- B2 ruthenium aluminide, As substituting for Ru (As_Ru), 12.5% As substitution: PBEsol+DMFT largest long-lived d-shell local moment in the paramagnetic state 0.065 μB, largest instantaneous d-electron local moment 1.405 μB
- AuLa2 (Pnma): r²SCAN D(E) averaged from about 0.4 eV below to about 0.4 eV above EF 0.899 states/eV per atom
- Sc4InGeC2 (P-6m2), neutral Ge-on-C antisite, 32-atom cell: r²SCAN+SOC D(E) averaged from about 0.4 eV below to about 0.4 eV above EF 0.421 states/eV per atom
- Ag4Pt7 (C2/m), (100) face, 8.9-Å-thick slab: PET-MAD-S 1.6 (machine-learned potential) E_surf 1.45 J/m^2
- MgLa2 (P4/mmm): HSEsol D(E) averaged from about 0.2 eV below to about 0.2 eV above EF 0.969 states/eV per atom
- ZrTa5Mo6 (Immm): PET-OMat-S (machine-learned potential) enthalpy of formation -0.13 eV atom⁻¹
- W5Ta2Al (Pm): r²SCAN mean atomic volume 16.3 Å^3/atom
- CoRh4 (R-3m): LDA magnetic moment 0.36 μB per atom
- Au8V (I4/mmm): HSE06 (remark: not the ground state) D(E) averaged from about 0.2 eV below to about 0.2 eV above EF 0.329 states/eV per atom, spin polarization near the Fermi level 4.19 %, highest spin moment of any atom 2.648 μB
- Ga4C3 (C2/m): GGA-PBEsol (remark: doubtful: two programs disagree under PBEsol) mean atomic volume 12.3 Å^3/atom
- Ga4FeSr (Pmma), Ge substituting for Ga (Ge_Ga) (4-fold site), on 1 of 16 sublattice sites: r²SCAN (remark: doubtful: a label or description may not fit the structure that was computed) M_tot per cell 6.069 μB
- InSb2S4F, sheet: LDA EA 4.48 eV
- GaCs2H4F (P4/mmm): PBEsol+D3 mean atomic volume 18.8 Å^3/atom
- Pb7Se3Te4 (P1), neutral Te vacancy (V_Te) (site 1 of 4), vs. pure elements, 42 atoms/cell: r²SCAN defect formation enthalpy ΔHf 2.34 eV
- PdPt2B (Cmcm), (100) face, 5.1-Å-thick slab: HSE06 D(E) averaged from about 0.2 eV below to about 0.2 eV above EF 0.321 states/eV per atom
- Pd2ErSi2 (I4/mmm), Ca substituting for Er (Ca_Er), on 1 of 5 sublattice sites: GGA-PBEsol a-axis lattice constant 4.114 Å, cell parameter along the c axis 9.881 Å, mean dopant-site bond length (CN = 16) 3.180 Å, ΔV/V (per-atom volumes) 0.513 %
- A15 Nb3Si, Sb substituting for Si (Sb_Si), on 1 of 8 sublattice sites: r²SCAN a-axis lattice constant 5.124 Å, mean dopant-site bond length (CN = 12) 2.937 Å, ΔV/V (per-atom volumes) 1.492 %
- ordered TaW0.5Mo0.5 (Fm-3m), neutral W on the Mo site (W_Mo), 32 atoms per supercell: rMS-RPBEl D(E) averaged from about 0.4 eV below to about 0.4 eV above EF 0.739 states/eV per atom
- ordered Cd0.5Hg0.5Se (I-42d), As substituting for Se (As_Se), on 1 of 16 sublattice sites: r²SCAN substitution energy E_sub 1.66 eV
- V2CGe (P63/mmc), (11-20) surface, 4.5 Å film: HSE06 (remark: doubtful: it includes the strain energy of another functional's geometry) E_surf 2.57 J/m^2
- Ga2Zn6Mg (Immm), (010) face, 7.4-Å-thick slab: GGA-PBEsol E_surf 0.86 J/m^2
- NbTa8 (I4/mmm): HSE06 enthalpy of formation 0.00 eV atom⁻¹
- MnNi2 (I41/amd), (001) surface, 5.4 Å film: HSEsol (remark: doubtful: it includes the strain energy of another functional's geometry) E_surf 1.71 J/m^2
- ZnRh4Sc2Ge (C2/m): PET-OMat-S (machine-learned potential) mean atomic volume 15.1 Å^3/atom
- SnCuYS3 (Ama2): HSE06 calculated VBM–CBM gap 2.10 eV
- Ga4AlN3P2 (C2), (100) surface, 3.8 Å film: GGA-PBEsol EA 4.63 eV
- Ga3B2P5 (R3m), Zn substituting for Ga (Zn_Ga) (site 3 of 3), on 1 of 9 sublattice sites: r²SCAN (remark: doubtful) M_tot per cell 0.232 μB, highest spin moment of any atom 0.037 μB
- AlLa2Si (P2_1/m): r²SCAN+SOC D(E) averaged from about 0.2 eV below to about 0.2 eV above EF 0.840 states/eV per atom
- Pd2SrS4 (P2_1/m): r²SCAN a-axis lattice constant 6.559 Å, unit-cell parameter b 6.778 Å, cell parameter along the c axis 7.043 Å
- lithium manganese phosphate (Cmcm): r²SCAN+rVV10 (remark: not the ground state) highest spin moment of any atom 4.390 μB; vs measured: LiMnPO4 (Pnma): ordered moment = 4.29 μB (for Mn)
- PdMn2Hf3 (P4/mmm), (110) face, 4.5-Å-thick slab: HSEsol calculated VBM–CBM gap 0.00 eV
- NiAs-type IrSn (P63/mmc), Mn substituting for Ir, 16.7% Mn: PBEsol+DMFT largest long-lived d-shell local moment in the paramagnetic state 3.601 μB, largest instantaneous d-electron local moment 3.735 μB